DFT results

According to rVV10, C₁₈H₈N₄O₂ (C2/m, monoclinic) (4 GPa) has a volume per atom of 8.4 Å3/atom. Measurements on C18H8N4O2 (C2/m) at ambient pressure find a volume of 10.04 Å³/atom (296 K, diffraction). At the HSE level, Mg₂Hf₂SnO₈ (C2/m, monoclinic) shows a volume per atom of 12.6 Å3/atom. According to WC, Pb3SnSe3Te (Amm2) (-2% biaxial strain in the (001) plane) has a volume per atom of 28.9 Å3/atom. According to GGA-PBEsol, HfTi₃CrC₅ (R3m, rhombohedral) ((0001) plane strained biaxially by -2.25%) has a volume per atom of 9.7 Å3/atom. At the r²SCAN level, Mg₂RuH₆ (Fm-3m, cubic) (-1% [111] uniaxial strain) shows a volume per atom of 7.9 Å3/atom. According to GGA-PBEsol, MgZn₅S₆ (C222, orthorhombic) (-1% [001] uniaxial strain) has a volume per atom of 19.7 Å3/atom. According to GGA-PBEsol, TaCr2BC (Pmc21) has a volume per atom of 10.0 Å3/atom. At the MACE-MPA-0 (machine-learned potential) level, Cr2B (I4/mcm) (-2% biaxial strain in the (001) plane) shows a volume per atom of 9.2 Å3/atom. As measured, unstrained Cr2B (I4/mcm) has a volume of 9.67 Å³/atom (diffraction). At the PET-OMAD-S (machine-learned potential) level, CoRh₂Se₂O₂ (Imma, orthorhombic) shows a volume per atom of 13.4 Å3/atom. According to r²SCAN, Sc₃SnO (Pm-3m, cubic) has a volume per atom of 17.4 Å3/atom. At the LDA level, Ba₆NiCu (P-31c, trigonal) shows a volume per atom of 43.0 Å3/atom. According to GGA-PBEsol, PbHgSSe (P3m1) has a volume per atom of 31.1 Å3/atom. At the r²SCAN level, ilmenite NiTiO3 (R-3) (+2% uniaxial strain along [0001]) shows a volume per atom of 10.1 Å3/atom. Experimentally, unstrained NiTiO3 (R-3) has a volume of 10.11 Å³/atom (diffraction). According to r²SCAN, Hf3ZrO8 (R-3m) has a volume per atom of 10.7 Å3/atom. According to TM, Sc2PdAuGa4 (Amm2) has a volume per atom of 16.9 Å3/atom. At the r2SCAN+rVV10 level, Cu₃Ag₆In₂ (C2/m, monoclinic) shows a volume per atom of 16.2 Å3/atom. According to PET-OMat-S (machine-learned potential), LaMn2SiN (Cmcm) (+0.75% uniaxial strain along [100]) has a volume per atom of 14.7 Å3/atom. According to BEEF-vdW, MgLa2 (I4/mmm) (at 1.5 GPa) has a volume per atom of 32.0 Å3/atom. According to r²SCAN, ZnS (P4₂/mnm, tetragonal) has a volume per atom of 20.4 Å3/atom. Experimentally, ZnS (16-layer polytype, P63mc) has a volume of 19.78 Å³/atom (diffraction). At the HSE level, Sr₃Ta₂ZrO₉ (P-3m1, trigonal) shows a volume per atom of 13.4 Å3/atom. At the WC level, Mn₅Fe₄Rh (P4/mmm, tetragonal) shows a volume per atom of 11.3 Å3/atom. At the GGA-PBEsol level, FePd₆Pt (P4/mmm, tetragonal) shows a volume per atom of 14.3 Å3/atom. According to r²SCAN, Cs2TlCl5 (I4mm) (-0.75% uniaxial strain along [110]) has a volume per atom of 36.9 Å3/atom. In the lab, unstrained Cs2TlCl5 (Pnma) shows a volume of 32.49 Å³/atom (diffraction). According to GGA-PBEsol, Mg6RhPt5 (Cmmm) (-3% uniaxial strain along [010]) has a volume per atom of 15.1 Å3/atom.